Formula	Space group	Case	Method	Remark	Result	experimental value
SrPb3Te4	#65	-	GGA-PBEsol	doubtful	electron band mass 0.13 mₑ	-
Ta2NbN3	#38	-	LAK	-	density of states within about 0.2 eV of the Fermi energy 0.028 states/eV per atom	-
MgFePt2	#123	-	GGA-PBEsol	-	net magnetization 0.86 μ_B/atom	-
Cd2MgZn3S2Se4	#1	-	r²SCAN	-	volume per atom 24.1 Å³ per atom	-
In4AlP5	#160	-	HSE	-	calculated band gap 1.72 eV	Al0.2In0.8P (P63mc): band gap = 1.8 eV (nanostructure, 300 K, broad cathodoluminescence peak assigned to the shell)
Sn2Te3	P-3m1	-	DFT-LDA	-	lowest optical phonon frequency at Γ (imaginary shown as negative) 43.13 1/cm	-
SrCa3Te2S2	Cmmm	+0.75% biaxial strain in the (001) plane	GGA-PBEsol	without LO-TO splitting	highest Γ-point phonon frequency 260 1/cm	-
MgSnBi2	I-42d	-	DFT-LDA	-	calculated band gap 0.00 eV	-